Q: What does HSE06 give for the Pt-Ni compound PtNi₅ (#187) (+1.5% biaxial strain in the (0001) plane)?
A: The net moment is 1.0 μB/atom.

Q: What does PBEsol give for L12 MnZn3 (Pm-3m) (remark: not the ground state)?
A: The net moment is 0.6 μB/atom.

Q: What does HSE06 give for the Mn-Ni-Ga compound MnNi₃Ga₂ (#164) (-1.5% biaxial strain in the (0001) plane)?
A: The net moment is 1.0 μB/atom.

In the lab, unstrained FeV (CuZn type, Pm-3m) shows a saturation moment per atom of 0.49 μB (0 K, ordered state).
Q: What does r2SCAN give for FeV (Pm-3m) (-1% biaxial strain in the (001) plane) (remark: doubtful)?
A: The net moment is 0.4 μB/atom.

Measurements on Mn2CoSn (F-43m) find a saturation moment per atom of 0.745 μB (polycrystal, 5 K, SQUID).
Q: What does optB88-vdW give for the Mn-Co-Sn compound Mn₂CoSn (#216)?
A: The net moment is 1.9 μB/atom.

Task: estimate the optB88-vdW result for CrC (chromium carbide) (#225) (-0.8% biaxial strain in the (110) plane).
Answer: net moment 0.7 μB/atom

Task: estimate the r2SCAN result for CuAgMnSbS₄ (#82).
Answer: net moment 0.5 μB/atom

Task: estimate the HISS result for the Fe-Pt-Mn compound FePt₂Mn (#12) (remark: doubtful: the cell isn't fully relaxed).
Answer: net moment 2.1 μB/atom

Task: estimate the HSE06 result for Fe₅SiAs (#123).
Answer: net moment 1.9 μB/atom

In the lab, FeB (Pnma) shows a saturation moment per atom of 0.56 μB (extrapolated to 0 K).
Q: What does r2SCAN give for β-FeB (#62)?
A: The net moment is 1.0 μB/atom.

Q: What does HSE06 give for NbTi2 (Fd-3m)?
A: The net moment is 0.8 μB/atom.

Task: estimate the MGGAC result for Mn₂RhB₂ (manganese rhodium boride) (#65).
Answer: net moment 1.4 μB/atom

Task: estimate the PBEsol+SOC result for Ca₂CoO₃ (calcium cobalt oxide) (#71).
Answer: net moment 0.2 μB/atom

Experimentally, unstrained Mn3Ge (D0_22, I4/mmm) has a saturation moment per atom of 0.23 μB (298 K, composition Mn3.4Ge).
Q: What does BLYP give for hexagonal Mn3Ge (P63/mmc) (-1.5% uniaxial strain along [0001])?
A: The net moment is 1.6 μB/atom.

Task: estimate the r2SCAN+rVV10 result for the Co-Ni-Cu compound CoNiCu₄ (#123).
Answer: net moment 0.3 μB/atom

Q: What does OFR2 give for MgPb₂Fe₂S₅ (magnesium lead iron sulfide) (#160)?
A: The net moment is 0.8 μB/atom.

Q: What does r2SCAN give for HfVNi₂Ge₄ (hafnium vanadium nickel germanide) (#99)?
A: The net moment is 0.2 μB/atom.

Q: What does optB88-vdW give for the Cr-Ag compound CrAg₈ (#139)?
A: The net moment is 0.5 μB/atom.

Q: What does AM05+SOC give for BaVF₆ (barium vanadium fluoride) (#166)?
A: The net moment is 0.1 μB/atom.

Q: What does optB88-vdW give for spinel MgV₂O₄ (+3% biaxial strain in the (001) plane, other dimensions held) (remark: not the ground state)?
A: The net moment is 0.6 μB/atom.

Task: estimate the HSE06 result for the Mn-Ni-Pt compound MnNi₂Pt₉ (#164).
Answer: net moment 0.8 μB/atom

Task: estimate the LAK result for VTa5Pt2 (P-4m2).
Answer: net moment 0.1 μB/atom

Task: estimate the PBEsol result for the Co-Pt-Ni compound CoPtNi (#44).
Answer: net moment 0.9 μB/atom

Q: What does HSE06 give for ZnMn₄S₂Te₃ (#160) (on the lattice of ZnCd4S2Te3)?
A: The net moment is 2.0 μB/atom.